Formula  Space group  System  experiment  Theory  Remark  Result
ordered Hf0.5Ti0.5IrO4  Pm  external pressure of 8 GPa  -  rSCAN  -  D(E) averaged from about 0.4 eV below to about 0.4 eV above EF 0.304 states/eV per atom
BiMnO3  Pm-3m  -  -  SevenNet-l3i5 (machine-learned potential)  doubtful: it includes the strain energy of another functional's geometry  structural energy difference relative to the R3m form 139.7 meV per atom
Na2BaNBr  P4/mmm  same cell size and shape as Na2BaNI  -  GGA-PBEsol  -  mean nearest-neighbour distance 2.713 Å; ⟨dNN⟩ (Br site, 12-fold coordination) 3.584 Å
Pb2P2S7  C2  [001] axis strained uniaxially by +1%  -  HSE06@PBE  -  calculated E_gap 2.4 eV
hexagonal ZnSe  -  (0001) in-plane biaxial strain of +3%, no out-of-plane cell relaxation  -  PET-MAD-S 1.6 (machine-learned potential)  -  softest optical mode frequency at q = 0 (negative if unstable) 56.49 cm⁻¹
ordered Hf0.5Zr0.5O2  Pmmn  [100] axis strained uniaxially by -0.8%  -  GGA-PBEsol  -  a-axis lattice constant 3.540 Å; b-axis lattice constant 3.586 Å; lattice parameter c 10.32 Å; ρ 8.461 g/cm³; mean nearest-neighbour distance 2.064 Å; minimum first-shell distance around Zr 2.065 Å
CsFeTe2  C2/c  -  -  PET-OMat-S (machine-learned potential)  -  softest optical mode frequency at q = 0 (negative if unstable) 31.52 cm⁻¹
Hf5V4Fe11  I4/m  -  -  GGA-PBE  -  calculated Eg sampled on the k-grid (possibly larger than the full-zone gap, set to 0 when less than 0.1 eV) 0.00 eV
MnTaO2Se2  Cmmm  -  -  DFT-LDA  doubtful: it includes the strain energy of another functional's geometry  E_form -1.5 eV/atom
La2OSe2  Pnma  -  -  GGA-PBEsol  -  E_form -2.6 eV/atom
PbSrZr2O6  Cmmm  -  -  DFT-LDA  -  calculated E_gap 3.0 eV
Cr3P  I-42m  -1% biaxial strain in the (110) plane  -  PET-OMat-S (machine-learned potential)  -  ΔE vs. the undeformed cell 2.975 meV per atom; mean biaxial stress (tension positive) -4.334 GPa
Sn5Ge7  P3  -  -  PET-OMat-S (machine-learned potential)  without LO-TO splitting  maximum zone-center phonon frequency (no LO-TO splitting) 243 cm⁻¹
PtAu  Imma  -  -  EAM (force field)  -  relative energy E_rel (reference: R-3m ordering) -18.11 meV per atom
AgAu7  Fm-3m  -  -  GGA-PBE  -  incompressibility 134 GPa
CaCl2  Fm-3m  [110]–[001] shear strain: +3.38%  -  SCAN  -  ΔE vs. the undeformed cell -0.025 meV per atom; shear stress 0.221 GPa
V7Cr3Si6  P-62m  -  -  GGA-PBE  -  a-axis lattice constant 7.073 Å; lattice parameter c 4.816 Å
ordered GaP0.875Sb0.125  Cm  [010] axis strained uniaxially by +1.5%  -  GLLB-SC  -  calculated E_gap 0.7 eV
TeO2  P42/mnm  -  TeO2 (P41212): formation enthalpy = -322.7 kJ/mol  GGA-PBEsol  -  E_form -0.9 eV/atom
Ca2CrPO6  Cmc21  -  -  PBE+U  -  a-axis lattice constant 8.945 Å; b-axis lattice constant 11.45 Å; lattice parameter c 5.348 Å
AgCuS  Cmcm  under biaxial strain of -2.4% in the (010) plane  unstrained AgCuS (room-temperature orthorhombic (beta), Cmc21): band gap = 0.9 eV (optical diffuse reflectance)  HSE06 hybrid DFT  doubtful: the step to a band edge, which was taken from another method's bands, may not hold here  calculated E_gap 0.8 eV
ZrVSe4  Pc  -1.2% biaxial strain in the (001) plane  -  SevenNet-0 (machine-learned potential)  -  V/N 22 Å3/atom
SbGa2P2As  Imm2  -  -  revPBE  -  V/N 26 Å3/atom
Fe  Fm-3m  -  Fe (Im-3m): volume = 11.77 Å³/atom (300 K, diffraction)  PET-OMat-S (machine-learned potential)  -  V/N 10 Å3/atom